Simulation summary

| Compound | Symmetry | Case | Functional | Remark | Result | experiment |
|---|---|---|---|---|---|---|
| In$_7$P$_5$As$_2$ | Imm2 | 43% unlike-species pairs, Imm2 ordering | PBEsol | - | calculated density 5.022 g/cm3; mean nearest-neighbour distance 2.558 angstrom; a 4.202 angstrom; b-axis length 29.40 angstrom; cell parameter along the c axis 5.934 angstrom | - |
| FePdNi$_6$ | P4/mmm | - | PET-OMat-S (machine-learned potential) | - | Voigt–Reuss–Hill shear modulus 86.34 GPa; aggregate Young's modulus Y (VRH) 224.4 GPa; second-order elastic constant C$_{11}$ 254.4 GPa; second-order elastic constant C$_{12}$ 155.3 GPa; second-order elastic constant C$_{13}$ 150.0 GPa; second-order elastic constant C$_{33}$ 260.9 GPa | - |
| Cu2S | P43212 | - | PBEsol | - | volume 14.1 Å³/atom | volume = 15.02 Å³/atom (diffraction) |
| NdOBr | P4/nmm | - | HSEsol | not the ground state | magnetic moment per atom 1.00 μB/atom | - |
| HfTe$_2$I$_2$ | - | 2D sheet | HSE06 | - | electron affinity (EA) 3.92 eV | - |
| AgCuPdSn | Pm | - | vdW-DF-cx | - | volume 16.3 Å³/atom | - |
| ordered SnS$_{0.75}$Se$_{0.25}$ | - | 2D sheet, biaxial in-plane strain ε = +0.75% | HSE06@PBE | - | computed E$_g$ (direct) 1.418 eV | - |
| ordered InSb$_{0.8}$As$_{0.2}$ | R3m | +3% [0001] uniaxial strain | PBEsol | - | DOS near E$_F$ (about ±0.2 eV) 0.038 states/eV per atom; strain energy 6.438 meV atom⁻¹; σ$_{uniaxial}$ (tensile > 0) 2.097 GPa | - |
| A15 V$_3$Pt | Pm$\bar{3}$n | - | r²SCAN | - | DOS near E$_F$ (about ±0.2 eV) 1.265 states/eV per atom | - |
| NbBGe2 | P3m1 | on the lattice of VBGe2 | PBEsol | without LO-TO splitting | highest optical phonon frequency at Γ 440 cm^-1 | - |
| Pb$_3$HfZr$_2$O$_9$ | Cmmm | - | PBEsol | - | volume 14.1 Å³/atom | - |
| BaZrSb$_6$ | C2/m | (001) biaxial strain, ε = +2.4% | PBE | doubtful | DOS near E$_F$ (about ±0.2 eV) 0.304 states/eV per atom | - |
| rhombohedral KNbO3 | R3m | - | PBEsol | - | computed band gap E$_g$ 2.42 eV | - |
| Pt$_3$IrAl$_4$ | R3 | +2% strain along [0001], no Poisson relaxation | PBEsol | - | DOS near E$_F$ (about ±0.2 eV) 0.469 states/eV per atom; strain energy 5.264 meV atom⁻¹; σ$_{uniaxial}$ (tensile > 0) 5.715 GPa | - |
| ordered In0.25Ga0.25Al0.5N | Cm | (001) in-plane biaxial strain of +1% | HSE06@PBE | - | computed band gap E$_g$ 2.89 eV | - |
| InAlO$_3$ | R32 | (10$\bar{1}$0) biaxial strain, ε = -1% | PET-MAD-S 1.6 (machine-learned potential) | - | volume 10.4 Å³/atom | - |
| CdSnO$_2$ | P4mm | - | LDA | doubtful: it relaxed to a cell whose proportions differ from the given one's by over 8% | volume 15.8 Å³/atom | - |
| NaFeO$_2$ | C2/m | (100) biaxial strain, ε = +2.4% | HSE06 | - | maximum local spin moment 4.210 μB | unstrained NaFeO2 (β, Pna21): ordered moment = 4.2 μB (for Fe, 290 K) |
| Sn2S3Se | Cm | Cm order with 33% unlike pairs | LDA | - | E$_{form}$ -0.48 eV atom⁻¹ | - |
| ordered Hf$_{0.5}$Ti$_{0.5}$O$_2$ | I4$_1$/a | - | RPBE | doubtful: it includes the strain energy of another functional's geometry | relative energy E$_{rel}$ (reference: P$\bar{4}$m2 structure) -114.2 meV atom⁻¹ | - |
| HfZr$_5$N$_6$ | P$\bar{6}$m2 | (10$\bar{1}$0) biaxial strain, ε = -1% | PBEsol | - | computed band gap E$_g$ 0.00 eV | - |
| Ge$_2$ZrTiO$_6$ | R3m | -1.2% [0001] uniaxial strain | PBEsol | - | average Poisson strain 0.248 % | - |
| Cd2InSbO2 | I4/mmm | at 7.5 GPa | r²SCAN | - | computed band gap E$_g$ 0.00 eV | - |
| ordered Si$_{0.25}$Ge$_{0.75}$ | Cmcm | - | HSE06 | - | computed band gap E$_g$ 0.76 eV | - |